Simulation summary

Within HSE, LaScPt2 (Amm2, No. 38) is found to have a calculated band gap of 0.00 eV.
Zn5In2S8 (I-4m2, No. 119) was studied in GGA-PBEsol, where its bulk modulus equals 58 GPa.
Mg2Y6Ga3Si (I4mm, No. 107) (-2.4% biaxial strain in the (001) plane) was studied in r²SCAN, where its density of states within about 0.4 eV of the Fermi energy equals 0.591 states/eV per atom, its strain energy equals 6.178 meV per atom and its mean in-plane normal stress in the tension-positive convention equals -1.490 GPa.
Within r²SCAN, Be3P2 (P63/mmc, No. 194) is found to have a lowest zone-center optical phonon frequency (negative if imaginary) of -270.9 cm-1, an average high-frequency dielectric constant of 9.309, a zero-frequency electronic refractive index (directional average) of 3.051 and a birefringence n_∥ − n_⊥ relative to the optic axis of 0.274.
Within vdW-DF3-opt1, RhCuAs (F-43m, No. 216) is found to have a volume of 15.3 A^3/atom.
Within SevenNet-l3i5 (machine-learned potential), Cs2AuI (P4/mmm, No. 123) is found to have a lowest zone-center optical phonon frequency (negative if imaginary) of 24.47 cm-1.
Within r²SCAN, ordered LiGe2Sb2.5As0.5 (Cm, No. 8) is found to have an enthalpy of formation of -0.07 eV/atom.
Within TASK, zircon-type ScVO4 (I41/amd, No. 141) is found to have a calculated band gap of 3.45 eV. Experiment gives ScVO4 (I41/amd) an optical gap of 3.49 eV (77 K, lowest band of the luminescence excitation spectrum).
CsTlSiCl5Br (Imm2, No. 44) (on the lattice of CsTlGeCl5Br) was studied in r2SCANh, where its calculated band gap equals 4.03 eV.
K2VCl3F (Immm, No. 71) was studied in PET-OMat-S (machine-learned potential) (remark: not the ground state; without LO-TO splitting), where its ω_max(Γ) equals 409 cm-1.
CaP2N4 (Cc, No. 9) was studied in PET-OMat-S (machine-learned potential), where its enthalpy of formation equals -0.87 eV/atom.
Li2PdSb (F-43m, No. 216) was studied in SCAN, where its calculated band gap equals 0.00 eV.
Cd7Se5Te2 (R3m, No. 160) was studied in Stillinger-Weber (force field) (remark: without LO-TO splitting), where its ω_max(Γ) equals 251 cm-1.
NiSi2 (Pnnm) was studied in WC, where its density of states within about 0.2 eV of the Fermi energy equals 0.296 states/eV per atom.
MgLaAuGe2 (I-4m2, No. 119) was studied in r²SCAN, where its enthalpy of formation equals -0.69 eV/atom.
Within CHGNet 0.3.0+D3(BJ) (machine-learned potential), LaIBr2 (Cmc21, No. 36) (+1% uniaxial strain along [100]) (remark: doubtful: it relaxed to a cell whose proportions differ from the given one's by over 8%) is found to have a strain energy of 0.163 meV per atom and a uniaxial normal stress (compression negative) of 0.175 GPa.
Within OFR2, L12 TiPd3 (remark: doubtful: the average over energy may be far from the value at the Fermi level itself, and can even change the other way) is found to have a density of states within about 0.2 eV of the Fermi energy of 0.491 states/eV per atom.
HfTi2Ru3Al6 (Imm2, No. 44) was studied in r²SCAN, where its enthalpy of formation equals -0.61 eV/atom.
MgRhCuSn (F-43m) was studied in BEEF-vdW, where its bulk modulus equals 106 GPa.
Within r²SCAN, Mo3Co (Pm-3n) (remark: doubtful; without LO-TO splitting) is found to have an ω_max(Γ) of 286 cm-1.
ordered Ca2AuAs0.5P0.5 (P2/m, No. 10) was studied in GGA-PBEsol (remark: without LO-TO splitting), where its ω_max(Γ) equals 257 cm-1.
MgTiN2 (Pnma, No. 62) was studied in r2SCAN+rVV10, where its calculated band gap equals 0.91 eV.
AuAgSb4 (P2/m, No. 10) was studied in GGA-PBEsol, where its bulk modulus equals 79 GPa.
ZnWO4 (C2/c, No. 15) was studied in HSE, where its calculated lowest direct bandgap equals 4.765 eV.
CrB-type ScSi (-1% uniaxial strain along [010]) was studied in GGA-PBEsol, where its density of states within about 0.2 eV of the Fermi energy equals 0.517 states/eV per atom, its mean Fermi velocity ⟨v_F⟩ equals 4.323 10⁵ m/s, its strain energy equals 1.353 meV per atom and its uniaxial normal stress (compression negative) equals -2.510 GPa.
YAl2GaN4 (Pmm2, No. 25) was studied in HSE, where its enthalpy of formation equals -1.13 eV/atom.
Within LDA, PdPbF6 (R-3, No. 148) is found to have an enthalpy of formation of -1.87 eV/atom.
ordered In0.5Ga0.25Al0.25P0.75Sb0.25 (Cm, No. 8) (-2% biaxial strain in the (001) plane) was studied in PET-OMAD-S (machine-learned potential), where its strain energy equals 5.643 meV per atom and its mean in-plane normal stress in the tension-positive convention equals -1.838 GPa.
ordered PbSnS0.5Se1.5 (Pmm2, No. 25) (+1.5% uniaxial strain along [010], other dimensions held) was studied in r²SCAN, where its strain energy equals 2.346 meV per atom and its uniaxial normal stress (compression negative) equals 1.734 GPa.
TaCo2Cu (P4/mmm, No. 123) was studied in GGA-PBEsol, where its orientationally averaged ρλ figure of merit equals 35.32 10⁻¹⁶ Ω m², its resistivity–mean free path product in the basal plane equals 33.66 10⁻¹⁶ Ω m², its ρλ product along [001] equals 39.17 10⁻¹⁶ Ω m², its ν (Hill average) equals 0.292, its longitudinal sound velocity v_l (polycrystalline) equals 5.659 km s⁻¹ and its S-wave velocity of the polycrystalline material equals 3.066 km s⁻¹.
Ga3AlPAs3 (P3m1) (+1% biaxial strain in the (0001) plane) was studied in PET-OMat-S+D3(BJ) (machine-learned potential), where its strain energy equals 2.284 meV per atom and its mean in-plane normal stress in the tension-positive convention equals 1.620 GPa.
Na2Rh (Fm-3m) (at 3 GPa) was studied in GGA-PBEsol, where its volume equals 22.0 A^3/atom.